Formula & Symmetry & System & Method & Remark & Ionization potential (IP) [eV] & observed \\
\hline
ferroelectric LiNbO3(11-20) & - & slab thickness = 5.1 Å & HSE06@PBE & - & 7.5 & - \\
Sc2Se2Te & #160 & two-dimensional structure, 3L & r²SCAN+rVV10 & doubtful & 5.7 & - \\
SnO2 & P3221 & (0001) surface, 8.5 Å film & PBE+D3 & - & 7.4 & SnO2 (P42/mnm): ionisation energy 7.9 eV (valence band maximum relative to vacuum) \\
GaAlAsSb(010) & #8 & slab thickness = 10.5 Å & PBE & - & 4.8 & - \\
CdHgTe2(110) & #26 & slab thickness = 8.0 Å & PBEsol+D3(BJ) & - & 5.1 & - \\
InAlS3 & #8 & two-dimensional structure, 2L & revPBE+D3(BJ) & doubtful & 6.4 & - \\
HfTiS2Se2 & #6 & two-dimensional structure, 1 layer thick & PBE & - & 5.5 & - \\
CrF2(010) & #14 & slab thickness = 4.6 Å & PBE+U & - & 6.6 & - \\
Mg2CdO3(010) & #71 & slab thickness = 4.4 Å & PBE & - & 5.0 & - \\
CuPt-ordered Ga2PAs(11-20) & #160 & slab thickness = 5.9 Å & PBE0@PBE & - & 5.9 & - \\
Nb2S5(100) & #5 & slab thickness = 15.6 Å & HSE06+D3(BJ) & - & 6.9 & - \\
SiO2 & - & (0001) film, about 13 Å thick & PBEsol & - & 8.4 & - \\
Mg2SSe & R-3m & (11-20) surface, 3.8 Å film & PBEsol & - & 5.4 & - \\
SnSiC2(110) & #122 & slab thickness = 8.4 Å & rev-vdW-DF2 & - & 5.3 & - \\
Y2GaAlN4 & Cm & (010) surface, 3.5 Å film & r2SCAN & - & 3.8 & - \\
HfZrO4(010) & #11 & slab thickness = 7.2 Å & PBE & - & 5.9 & - \\
GeSSe & #156 & two-dimensional structure, 1 layer thick & r2SCAN & doubtful & 5.9 & - \\
ZnO(10-10) & - & slab thickness = 8.4 Å & r2SCAN & - & 5.9 & ionisation energy 7.82 eV ((10-10) face) \\
CsNbF6(11-20) & #148 & slab thickness = 4.0 Å & rSCAN & - & 9.9 & - \\
Cd2SSe & P3m1 & (11-20) surface, 4.3 Å film & PBE & - & 6.0 & - \\
alpha-V2O5(010) & #59 & slab thickness = 5.8 Å & HSE06 & - & 7.6 & - \\
1T-HfSe2 & #164 & two-dimensional structure, 5L & PBE+D3(BJ) & - & 5.4 & - \\
AgCu3O2(0001) & #166 & slab thickness = 6.1 Å & HSE06 & - & 6.3 & - \\
BaClBr & P4/nmm & (100) surface, 9.9 Å film & PBE & - & 6.8 & - \\